Calculated properties

Q: What does DFT (PBEsol) give for NbP (niobium phosphide) in P-6m2, #187?
A: The C<sub>13</sub> is 157.3 GPa, the C<sub>33</sub> is 413.6 GPa, the C<sub>44</sub> is 199.2 GPa, the polycrystalline Poisson's ratio ν (Hill average) is 0.248, the longitudinal acoustic velocity (polycrystalline average) is 7.384 km s⁻¹ and the isotropic aggregate V<sub>S</sub> is 4.272 km s⁻¹.

Q: What does DFT (PBEsol) give for BaMg<sub>2</sub>P<sub>2</sub> (barium magnesium phosphide) in P-3m1, #164?
A: The cell volume per atom is 24 Å³ per atom.

Q: What does DFT (PBE) give for GaBAs2 in P-4m2 (+1.2% biaxial strain in the (001) plane)?
A: The cell volume per atom is 19 Å³ per atom.

Q: What does r2SCAN meta-GGA give for intermetallic TiAl in P2/m, #10?
A: The average DOS within approximately ±0.2 eV of the Fermi level is 0.646 states/eV per atom.

Q: What does r2SCAN meta-GGA give for CaBe<sub>2</sub>P<sub>2</sub> (calcium beryllium phosphide) in P-3m1, #164?
A: The directional harmonic mean hole mass ⟨1/m<sub>h</sub>*⟩⁻¹ is 0.280 m₀.

Q: What does DFT-LDA give for ordered AlP<sub>0.5</sub>As<sub>0.5</sub> in R3m, #160?
A: The formation energy from the elements is -0.5 eV atom⁻¹.

Task: estimate the DFT (PBE) result for B2 RuGa in Pm-3m, #221 (at a pressure of 1.5 GPa).
Answer: average DOS within approximately ±0.2 eV of the Fermi level 0.950 states/eV per atom and average electron speed at the Fermi level 4.578 10⁵ m/s

Task: estimate the DFT (PBEsol) result for intermetallic RhIrAl<sub>2</sub> in P4/mmm, #123 (remark: without LO-TO splitting).
Answer: highest-frequency Γ mode without LO–TO splitting 426 1/cm

Q: What does SevenNet-0 (machine-learned potential) give for InAuPdGe (indium gold palladium germanide) in P3m1, #156 (remark: doubtful: it relaxed to a cell whose proportions differ from the given one's by over 8%)?
A: The frequency of the lowest Γ-point optical mode (negative values denote imaginary frequencies) is 57.85 1/cm.

Q: What does revPBE give for AlBNAs in R3m, #160?
A: The cell volume per atom is 13 Å³ per atom.

Q: What does PET-OMat-S (machine-learned potential) give for ScInAlN<sub>3</sub> (scandium indium aluminum nitride) in P3m1, #156?
A: The isotropic shear modulus μ (Hill approximation) is 109.9 GPa, the E<sub>Hill</sub> is 276.9 GPa, the C<sub>11</sub> is 359.4 GPa, the C<sub>12</sub> is 131.0 GPa, the C<sub>13</sub> is 85.07 GPa and the C<sub>33</sub> is 406.6 GPa.

Task: estimate the DFT (PBEsol) result for TiWGe2 in P4mm (remark: without LO-TO splitting).
Answer: highest-frequency Γ mode without LO–TO splitting 333 1/cm

Q: What does PET-OMat-S (machine-learned potential) give for hcp Cd (remark: without LO-TO splitting)?
A: The highest-frequency Γ mode without LO–TO splitting is 101 1/cm.

As measured, unstrained Rb (Im-3m) has a resistivity of 12.5 μΩ cm (DC). As measured, unstrained Rb (bcc, Im-3m) has a resistivity of 11.54 μΩ cm (273 K).
Q: What does DFT (PBEsol) give for Rb in Im-3m, #229 (biaxially strained by -1.6% in the (001) plane) (remark: doubtful: the k-mesh, or the interpolation on it, may be too coarse)?
A: The ab-plane electron-phonon resistivity at 300 K is 15.00 uOhm cm, the phonon-induced electrical resistivity in the c direction at 300 K is 13.88 uOhm cm, the EPC constant λ is 0.174 and the average distance an electron travels between collisions at 300 K is 18.00 nm.

Task: estimate the PBEsol+D3 result for In<sub>2</sub>AlN<sub>3</sub> (indium aluminum nitride) in P-3m1, #164 (sheared by +4.5% between the [0001] and [11-20] axes).
Answer: strain energy E<sub>s</sub> 8.542 meV per atom and stress in shear 5.439 GPa

Q: What does PET-OMat-S (machine-learned potential) give for intermetallic Ta<sub>3</sub>Ru<sub>2</sub>Al in P4/mmm, #123?
A: The isotropic shear modulus μ (Hill approximation) is 80.28 GPa, the E<sub>Hill</sub> is 210.9 GPa, the C<sub>11</sub> is 343.6 GPa, the C<sub>12</sub> is 112.9 GPa, the C<sub>13</sub> is 142.2 GPa and the C<sub>33</sub> is 233.7 GPa.

Q: What does SevenNet-0 (machine-learned potential) give for MoZrTiN<sub>3</sub> (molybdenum zirconium titanium nitride) in I4mm, #107?
A: The isotropic shear modulus μ (Hill approximation) is 68.38 GPa, the E<sub>Hill</sub> is 187.2 GPa, the C<sub>11</sub> is 384.4 GPa, the C<sub>12</sub> is 278.4 GPa, the C<sub>13</sub> is 128.1 GPa and the C<sub>33</sub> is 344.2 GPa.

Task: estimate the DFT-LDA result for BInN<sub>2</sub> in I-42d, #122.
Answer: average electron effective mass 0.37 m₀

Experimentally, unstrained Ti2Cd (I4/mmm) has a volume of 18.36 Å³/atom (diffraction).
Q: What does MACE-MPA-0 (machine-learned potential) give for intermetallic Ti<sub>2</sub>Cd in I4/mmm, #139 (biaxially strained by -0.8% in the (001) plane)?
A: The cell volume per atom is 18 Å³ per atom.

Q: What does DFT (PBE) give for Mg8SnSi3 in Pm-3m?
A: The formation energy from the elements is -0.2 eV atom⁻¹.

In experiments on SrS (Fm-3m), the band gap is 4.1 eV.
Q: What does PBE0 give for rock-salt SrS in Fm-3m, #225?
A: The theoretical band gap is 4.1 eV.

Task: estimate the LAK result for SnSi<sub>5</sub> (tin silicide) in I-4m2, #119 (biaxially strained by -1.5% in the (001) plane).
Answer: strain energy E<sub>s</sub> 5.393 meV per atom and ⟨σ<sub>∥</sub>⟩ (tension positive) -2.562 GPa

Task: estimate the AM05 result for AlBN2 in P3m1 (-1.2% biaxial strain in the (10-10) plane).
Answer: theoretical band gap 4.1 eV

As measured, unstrained MgO (rocksalt, Fm-3m) has an electron mobility of 10 cm²/(V s) (300 K, Hall mobility).
Task: estimate the PBEsol on HSE06 bands+SOC result for periclase (MgO) (sheared by +1.12% between the [001] and [110] axes).
Answer: isotropic average of the electron mobility at T = 300 K 296.2 cm² V⁻¹ s⁻¹